Simulation summary

We ran r2SCAN meta-GGA on FeCo2Si (space group P4/mmm) and found that its density of states within about 0.2 eV of the Fermi level is 0.267 states/eV per atom, its mean Fermi velocity is 5.529 10⁵ m/s, its spin polarisation near the Fermi level is 19.04 % and its largest spin moment on one atom is 3.059 μB. Measurements on FeCo2Si (L2_1 full Heusler, Fm-3m) find an ordered moment of 2.6 μB (for Fe, 300 K, XMCD at L2).
When AgIn3N2Se2 (space group P-4m2) is calculated with HSE06 hybrid DFT, the density of states within about 0.2 eV of the Fermi level is 0.104 states/eV per atom.
We ran DFT (PBEsol) on NbV4Rh5 (space group P4/mmm) ([100] axis strained by +2.4%, remaining dimensions unchanged) and found that its density of states within about 0.2 eV of the Fermi level is 1.120 states/eV per atom, its energy relative to the unstrained cell is 9.863 meV/atom and its uniaxial stress, positive in tension is 9.400 GPa.
When InAl4N2As3 (space group R3m) is calculated with DFT-LDA, the density of states within about 0.2 eV of the Fermi level is 0.097 states/eV per atom.